Cu2Cr3VS8 (space group R-3m) | SevenNet-0 (machine-learned potential) | G_VRH 33.13 GPa | aggregate Young's modulus Y (VRH) 89.10 GPa | elastic tensor component C11 144.5 GPa | elastic tensor component C12 74.76 GPa | elastic tensor component C13 71.55 GPa | elastic tensor component C33 136.6 GPa
HfTiCu (space group Cmmm) | PET-OMat-S (machine-learned potential) | G_VRH 49.90 GPa | aggregate Young's modulus Y (VRH) 130.5 GPa | Poisson's ratio νH in the Hill approximation 0.308 | polycrystalline longitudinal sound velocity 4.378 km/s | polycrystalline transverse sound velocity 2.308 km/s | θD^el 298.0 K
NaZnF3 (space group R3c) | LDA | G_VRH 30.69 GPa | aggregate Young's modulus Y (VRH) 83.22 GPa | elastic tensor component C11 151.0 GPa | elastic tensor component C12 88.62 GPa | elastic tensor component C13 75.15 GPa
Ti2Co3Al2 (space group R3m) | SevenNet-l3i5 (machine-learned potential) | G_VRH 29.23 GPa | aggregate Young's modulus Y (VRH) 81.96 GPa | elastic tensor component C11 174.7 GPa | elastic tensor component C12 90.24 GPa | elastic tensor component C13 123.3 GPa | elastic tensor component C33 297.5 GPa
In2AlP2As (space group Cm) | MACE-MPA-0 (machine-learned potential) | G_VRH 31.01 GPa | aggregate Young's modulus Y (VRH) 81.55 GPa | Poisson's ratio νH in the Hill approximation 0.315 | Vickers hardness (empirical model) 4.683 GPa | polycrystalline longitudinal sound velocity 5.163 km/s | polycrystalline transverse sound velocity 2.684 km/s
alpha-Mg2C3 | PBEsol | G_VRH 45.19 GPa | aggregate Young's modulus Y (VRH) 116.9 GPa | Poisson's ratio νH in the Hill approximation 0.294 | polycrystalline longitudinal sound velocity 8.287 km/s | polycrystalline transverse sound velocity 4.479 km/s
InGeSb (space group P6_3mc) | MACE-MPA-0 (machine-learned potential) | G_VRH 10.30 GPa | aggregate Young's modulus Y (VRH) 27.58 GPa | elastic tensor component C11 42.75 GPa | elastic tensor component C12 24.28 GPa | elastic tensor component C13 24.32 GPa | elastic tensor component C33 30.24 GPa
ZrIr3Ge4 (space group Pm) | MACE-MPA-0 (machine-learned potential) | G_VRH 44.35 GPa | aggregate Young's modulus Y (VRH) 121.1 GPa | Poisson's ratio νH in the Hill approximation 0.365 | polycrystalline longitudinal sound velocity 4.221 km/s | polycrystalline transverse sound velocity 1.946 km/s | θD^el 253.9 K
KTaO3 (space group Pm-3m), started as Pm-3m | optB88-vdW | G_VRH 127.8 GPa | aggregate Young's modulus Y (VRH) 314.1 GPa | elastic tensor component C11 431.2 GPa | elastic tensor component C12 73.89 GPa | elastic tensor component C44 101.9 GPa; vs measured: shear modulus 124 GPa, Young's modulus 316 GPa, C11 434.4 GPa (cubic perovskite, single crystal, Brillouin scattering), C12 103 GPa (cubic, single crystal, 298 K), C44 107.1 GPa
TiSe (space group P-6m2), on the lattice of ZrSe | PET-OMat-S (machine-learned potential) | G_VRH 49.99 GPa | aggregate Young's modulus Y (VRH) 114.9 GPa | elastic tensor component C11 108.9 GPa | elastic tensor component C12 22.89 GPa | elastic tensor component C13 21.92 GPa | elastic tensor component C33 144.6 GPa
ordered HgSnAs0.5Sb1.5 (space group Cm) | SevenNet-l3i5 (machine-learned potential) | G_VRH 7.74 GPa | aggregate Young's modulus Y (VRH) 21.57 GPa | maximum zone-centre phonon frequency ω_max of the modelled cell 197.4 cm⁻¹ | configurational energy (C2 ordering taken as zero) 22.07 meV per atom | Poisson's ratio νH in the Hill approximation 0.394 | polycrystalline longitudinal sound velocity 2.616 km/s
Pt3PdGe4 (space group Pm) | PET-OMat-S (machine-learned potential) | G_VRH 45.54 GPa | aggregate Young's modulus Y (VRH) 123.0 GPa | Poisson's ratio νH in the Hill approximation 0.351 | polycrystalline longitudinal sound velocity 4.041 km/s | polycrystalline transverse sound velocity 1.937 km/s | θD^el 253.2 K